[PET-OMat-S (machine-learned potential)] Sr2ZrTiO6 in Pmm2, at 8 GPa: volume = 12.9 Å³/atom
[MACE-MPA-0 (machine-learned potential)] δ-caesium lead triiodide: volume = 48.7 Å³/atom; vs experiment: volume 44.51 Å³/atom (295 K, diffraction)
[DFT-r2SCAN] ScAl3C3 in P63/mmc, +1.5% biaxial strain in the (0001) plane: volume = 11.9 Å³/atom; vs experiment: unstrained ScAl3C3 (P63/mmc): volume 11.68 Å³/atom (diffraction)
[DFT-PBEsol] rutile-type zirconium(IV) oxide, biaxially strained by -0.5% in the (001) plane: volume = 12.6 Å³/atom; vs experiment: unstrained ZrO2 (P21/c): volume 11.88 Å³/atom (diffraction)
[PET-MAD-S 1.6 (machine-learned potential)] tetragonal strontium nickel arsenide (SrNi2As2) in I4/mmm, biaxially strained by +3% in the (001) plane: volume = 18.3 Å³/atom
[optB88-vdW] ZrSn3S8 in C2/m, +0.5% uniaxial strain along [010]: volume = 23.5 Å³/atom
[PET-OMAD-S (machine-learned potential)] monoclinic lead silicide (PbSi5) in P2/m: volume = 22.6 Å³/atom
[PET-OMat-S (machine-learned potential)] La4Mn3FeSi4 in Pmm2, +1.5% biaxial strain in the (001) plane: volume = 21.1 Å³/atom
[DFT-PBEsol] orthorhombic potassium scandium lead selenide (KScPb2Se6) in Amm2: volume = 32.4 Å³/atom
[optB88-vdW] tetragonal cadmium tin antimonide (CdSnSb2) in I-42d, biaxially strained by +1.5% in the (001) plane: volume = 37.3 Å³/atom
[CHGNet 0.3.0 (machine-learned potential)] RuCoNi in P21/m, +0.5% biaxial strain in the (100) plane: volume = 12.0 Å³/atom
[PET-OMat-S (machine-learned potential)] Al3Zn in Pm-3m: volume = 16.3 Å³/atom